Simulation summary

Ag2Pb2Fe3O6 (C2/m) / PBE+U / net moment: 0.00 μB per atom
AlTaO4 (P-4m2), at 4.5 GPa / DFT-PBEsol (remark: doubtful) / hole mass (harmonic mean over directions): 1.031 m_e
hexagonal diamond tin (P6₃/mmc) / GFN1-xTB (tight binding) / lowest optical phonon at the zone centre (negative if imaginary): 22.20 cm⁻¹
Sc₄Al₃N₇ (R3̄m), +2% (0001) biaxial strain / DFT-r2SCAN / strain normal to the (0001) plane: -0.677 %
wurtzite magnesium telluride, wurtzite starting geometry / DFT (LDA) / volume: 33.0 Å³ per atom [measured: volume = 33.00 Å³/atom (diffraction)]
anatase (titanium dioxide) / PET-OMAD-S+D3(BJ) (machine-learned potential) / volume: 11.1 Å³ per atom [measured: volume = 11.17 Å³/atom (diffraction)]
SnS2, sheet, +1% biaxial strain in its plane / PBE+D3 / electron affinity: 5.26 eV
In₃AlP₃Sb (Amm2) / r²SCANh / calculated smallest direct gap: 1.021 eV
GaAl₂N₃ (Cm), 44% unlike-species pairs, Cm ordering / HSE06@PBE / calculated band gap: 4.66 eV [measured: GaAl2N3 (alloy, P63mc): band gap = 4.87 eV (film, optical transmittance and reflectance)]
RbBr₂I (P4/mmm) / DFT-HSE06 / calculated band gap: 1.63 eV
Ge₃Si₇ (R3m), -1% (0001) biaxial strain / DFT-PBEsol / volume: 20.5 Å³ per atom
CuAu-ordered AlGaAs₂ (P4̄m2) / PET-OMAD-S (machine-learned potential) / volume: 22.8 Å³ per atom
8H-ZnS (P63mc), -1.5% biaxial strain in the (0001) plane / DFT-PBEsol (remark: without LO-TO splitting) / top optical phonon: 347 cm⁻¹ [measured: unstrained ZnS (F-43m): highest zone-centre phonon = 277.5 cm⁻¹ (16 K, Raman scattering)]
CdPbO₂ (P4mm) / rev-vdW-DF2 / lattice constant a: 4.263 Å / density: 8.186 g/cm³ / mean distance to the nearest neighbour: 2.266 Å
rocksalt lanthanum phosphide / DFT-PBE / volume: 27.7 Å³ per atom [measured: volume = 27.18 Å³/atom (diffraction)]
AgCu₄NiSn₂ (R3m), 2 GPa / DFT-PBEsol / lattice constant a: 4.305 Å / lattice constant c: 21.19 Å / density: 9.639 g/cm³ / mean distance to the nearest neighbour: 2.560 Å / shortest distance from Ni to its first shell of neighbours: 2.475 Å / longest distance from Ni to its first shell of neighbours: 2.630 Å
In6AlN2As5 (Cm) / PET-OMat-S (machine-learned potential) / energy of formation: -0.10 eV per atom
In₄AlP₅ (R3m), in the unit cell of In₄AlAs₅ / DFT-PBEsol / hole mass (harmonic mean over directions): 0.080 m_e
Li₂LuCl₅ (I4/m), ε_[110] = -2.25%, uniaxial / DFT (LDA) (remark: doubtful) / mean electron mass: 1.05 electron masses
cubic perovskite strontium zirconate / DFT-PBEsol / shear modulus (Hill average): 94.59 GPa / Young's modulus (Hill average): 238.2 GPa / elastic constant C11: 343.9 GPa / elastic constant C12: 75.26 GPa / elastic constant C44: 74.58 GPa [measured: SrZrO3 (perovskite, Pnma): Young's modulus = 170 GPa]
YSc₂N₃ (P3̄m1) / DFT-PBE (remark: doubtful: the gap is so narrow that the bands may be crossed or inverted) / calculated band gap: 0.02 eV
Cs₃CoGe₂O₇ (C2/c) / PBE+U / largest spin moment on one atom: 3.020 μB
GeSi₅N₈ (R3̄m), 1.5 GPa / GFN1-xTB (tight binding) / volume: 9.1 Å³ per atom
MgZnSe₂ (P3m1) / DFT (LDA) / volume: 24.0 Å³ per atom
Ba₃Sn₂As₄ (P2₁/c), ε_[001] = +2.4%, uniaxial / DFT-PBEsol / calculated band gap: 0.63 eV
TiV₂N₃ (I4/mmm) / DFT-PBEsol / density: 6.058 g/cm³ / mean distance to the nearest neighbour: 2.018 Å / lattice constant a: 2.912 Å / lattice constant c: 12.40 Å / mean distance from the V site to its 6 nearest neighbours: 2.063 Å
Nb₂Se₅ (Pmmn) / DFT-PBEsol / bulk modulus: 28 GPa
TaSi₃C₄ (P3m1), ε_[0001] = +1.6%, uniaxial / GFN1-xTB (tight binding) / density of states within about 0.2 eV of the Fermi level: 0.461 states/eV per atom / energy relative to the unstrained cell: 3.081 meV/atom / uniaxial stress, positive in tension: 5.100 GPa
YAl2N3 (P-3m1) / PET-MAD-S 1.6+D3(BJ) (machine-learned potential) / energy of formation: -1.49 eV per atom
Li₄AgCuAs₂ (R3m) / PET-OMat-S (machine-learned potential) / shear modulus (Hill average): 25.38 GPa / Young's modulus (Hill average): 66.54 GPa / elastic constant C11: 111.4 GPa / elastic constant C12: 39.72 GPa / elastic constant C13: 22.36 GPa / elastic constant C33: 135.7 GPa
Ga₂TeSe (R3̄m), +1% (112̄0) biaxial strain / DFT-PBEsol / lattice constant c: 19.72 Å / density: 6.396 g/cm³ / mean distance to the nearest neighbour: 2.784 Å / shortest distance from Te to its first shell of neighbours: 2.875 Å / longest distance from Te to its first shell of neighbours: 2.893 Å / strain normal to the (11-20) plane: -0.785 %
SnSb₂Te₄, ultrathin sheet, under an in-plane biaxial strain of -1.5% / DFT-r2SCAN / electron affinity: 3.95 eV